First-principles data

monoclinic C11 Si1 in Cm, monoclinic by DFT-PBE (remark: without LO-TO splitting) -> highest optical phonon frequency at Γ 1264 cm⁻¹
wurtzite SiGe in P63mc, +2.4% uniaxial strain along [11-20], other dimensions held by PET-OMAD-S (machine-learned potential) (remark: without LO-TO splitting) -> highest optical phonon frequency at Γ 390 cm⁻¹; vs measured: Si0.5Ge0.5 (diamond-type random alloy, Fd-3m): highest zone-centre phonon 490 cm⁻¹ (film, 300 K, Raman scattering)
rhombohedral N2 Ru1 Zr1 in R-3m, rhombohedral, +3.6% shear strain between [0001] and [1-100] by DFT-PBEsol (remark: without LO-TO splitting) -> highest optical phonon frequency at Γ 643 cm⁻¹
tetragonal As1 In2 P1 in P-4m2, tetragonal, at 0.5 GPa by GFN1-xTB (tight binding) (remark: without LO-TO splitting) -> highest optical phonon frequency at Γ 331 cm⁻¹
InGaSb2 in P3m1, +3% uniaxial strain along [1-100] by PET-OMAD-S (machine-learned potential) (remark: without LO-TO splitting) -> highest optical phonon frequency at Γ 195 cm⁻¹
trigonal Ge3 Hf1 Sn4 in P3m1, trigonal by SevenNet-l3i5 (machine-learned potential) (remark: without LO-TO splitting) -> highest optical phonon frequency at Γ 222 cm⁻¹
ScBN2 in P4/mmm by DFT-PBEsol (remark: without LO-TO splitting) -> highest optical phonon frequency at Γ 719 cm⁻¹
tetragonal Ag1 Re1 S4 in I41/amd, tetragonal by DFT-PBE (remark: without LO-TO splitting) -> highest optical phonon frequency at Γ 517 cm⁻¹